HISS+SOC gives CoRuHfP2 (I-4m2) a computed VBM–CBM gap of 0.00 eV.

r²SCAN predicts that In4PSb3 (P-4m2) (remark: without LO-TO splitting) has a maximum zone-center phonon frequency (no LO-TO splitting) of 274 cm^-1.

PBEsol predicts that Cs4Ca2Te3S (Cm) has a formation enthalpy of -1.30 eV per atom.

PET-OMat-S (machine-learned potential) predicts that GaNaRb2I4 (P2/m) has a Hill shear modulus of 6.01 GPa, a Hill-averaged Young's modulus of 15.45 GPa, a ν (Hill average) of 0.285, a longitudinal wave speed cL in a polycrystal of 2.338 km s⁻¹, a polycrystalline shear wave velocity of 1.281 km s⁻¹ and a ΘD (elastic) of 120.7 K.

HSE06 predicts that In3AlPSb3 (Amm2) has a computed VBM–CBM gap of 0.42 eV.

PET-MAD-S 1.6 (machine-learned potential) predicts that MgZnTe2 (P-4m2) has an average κL at 300 K of 14.79 W/mK, a κL perpendicular to c at 300 K of 15.68 W/mK, a c-axis lattice thermal conductivity at 300 K of 13.02 W/mK and a κl,avg (300 K, no isotope scattering) of 15.46 W/mK.

r2SCAN+rVV10 gives L12-ordered Pt3Co a volume per atom of 14.3 Å3/atom. In the lab, it shows a volume of 14.06 Å³/atom (diffraction).

LDA gives δ′-NbN (P63/mmc) (-0.8% uniaxial strain along [0001]) a lowest zone-center optical phonon frequency (negative if imaginary) of 182.8 cm^-1.

HISS+SOC predicts that InBiS3 (Cmc21) has a computed VBM–CBM gap of 1.84 eV. In experiments on InBiS3 (Pnma), the band gap is 1.3 eV (film, 500 nm, optical absorption).

PBEsol predicts that NaHSe (Cc) has a volume per atom of 24.4 Å3/atom.

PBEsol gives InAgCa2 (P4/mmm) a formation enthalpy of -0.39 eV per atom.

HSE06 gives SnCu2S3 (Imm2) (under biaxial strain of +1% in the (001) plane) an E_strained − E_unstrained of 0.973 meV atom⁻¹ and an average of the two in-plane principal stresses (tension taken as positive) of 0.776 GPa.

TM gives ZrHf3C4 (P-6m2) a DOS near EF (about ±0.2 eV) of 0.135 states/eV per atom.

HSE06 predicts that Al2Ga3LuP6 (P3m1) has a computed minimum vertical band gap of 2.172 eV.

PBEsol gives DyTi2Co2 (I4/mmm) (+1.5% uniaxial strain along [100]) a magnetic moment of 0.97 μB per atom.

optPBE-vdW predicts that Rh2Y2Mg (Immm) (P = 3 GPa) has a volume per atom of 20.5 Å3/atom.